Simulation summary

Formula, Space group, Case, Method, Volume per atom [A^3/atom], observed
C2KN3, P-6, spin polarization neglected, r²SCAN, 18, C2KN3 (P21/c): volume 15.18 Å³/atom (diffraction)
C2La2N4O, C2/c, -, r²SCAN, 14, volume 13.86 Å³/atom (diffraction)
NdSbTe, P4/nmm, -, r²SCAN+rVV10, 30, -
Cl3CrCs, C2/c, -, r²SCAN+rVV10, 27, Cl3CrCs (P63mc): volume 28.38 Å³/atom (diffraction)
Br6Cs2KY, P42/m, -, r²SCAN+rVV10, 36, -
MgPo, P63mc, -, HSEsol, 36, -
Lu2PdN2, P4/nmm, -, r²SCAN, 14, -
MnNbO3, Im-3, -, r²SCAN, 12, -
FeMnO3, Pna21, -, r²SCAN+U, 10, -
Ac4Ba2CoIn2, Immm, -, r²SCAN, 39, -
Ge2Ir2La, I4/mmm, -, r²SCAN, 19, -
NaCl-type CdS, -, -, r²SCAN+rVV10, 20, CdS (F-43m): volume 24.81 Å³/atom (diffraction)
Cl3MnTl, Imma, -, r²SCAN+U+rVV10, 25, -
CdAl2Se4, Fd-3m, -, r²SCAN, 23, CdAl2Se4 (I-4): volume 25.20 Å³/atom (diffraction)
Cs3F4Li, I-43m, -, r²SCAN, 23, -
CoF6KNi, P4mm, -, r²SCAN+U, 14, -
Cr2MgO6V, R3, -, GGA-PBE, 10, -
AuBr2Rb3, I4/mmm, -, r²SCAN, 42, -
Mg2NiN2, I4/mmm, -, GGA-PBE, 12, -
HfNBr, Pmmn, -, GGA-PBE, 24, volume 21.12 Å³/atom (diffraction)
BaAgSb, P4/nmm, -, r²SCAN+rVV10, 31, BaAgSb (P63/mmc): volume 30.99 Å³/atom (diffraction)
SbSnTi, Fddd, -, GGA-PBE, 22, volume 21.56 Å³/atom (diffraction)
CrO5SiY, C2/c, -, r²SCAN+U, 11, -
Th2S3-type Ti2O3, Pnma, -, r²SCAN, 9, Ti2O3 (R-3c): volume 10.44 Å³/atom (diffraction)